Simulation summary

SCAN+rVV10 gives B4InN5 in Imm2, no. 44 a computed smallest direct gap of 2.608 eV.
HSE gives zinc metavanadate (ZnV2O6) in Amm2, no. 38 (biaxial ε_∥ = +2%, (001) plane) a computed smallest direct gap of 3.437 eV. When unstrained ZnV2O6 (C2/m) is measured, the smallest direct gap is 2.6 eV (powder, diffuse reflectance).
GGA-PBEsol gives magnesium boronitride (Mg3BN3) in P4/mmm, no. 123 (at a pressure of 4 GPa) (remark: doubtful: the gap is so narrow that the bands may be crossed or inverted) a computed smallest direct gap of 0.335 eV.
TM predicts that AlN in F-43m (-1% uniaxial strain along [110]) has a computed smallest direct gap of 4.242 eV. As measured, AlN (F-43m) has a smallest direct gap of 5.93 eV (film, spectroscopic ellipsometry).
r²SCANh gives Mg3O4Zn in Pmmm, no. 47 ((001) biaxial strain, ε_∥ = +2.4%, ε_⊥ = 0) a computed smallest direct gap of 4.891 eV.
HISS predicts that As7BGa5In in R3m, no. 160 (under uniaxial strain of -3% in the [0001] direction) has a computed smallest direct gap of 0.447 eV, an energy relative to the unstrained cell of 10.84 meV/atom and a uniaxial stress, positive in tension of -5.246 GPa.
RS-DDH predicts that Mg2S5Zn3 in Imm2, no. 44 has a computed smallest direct gap of 4.145 eV.
GW (G₀W₀@HSE06) predicts that half-Heusler GeNiZr (biaxial ε_∥ = +3%, (001) plane) has a computed smallest direct gap of 1.810 eV.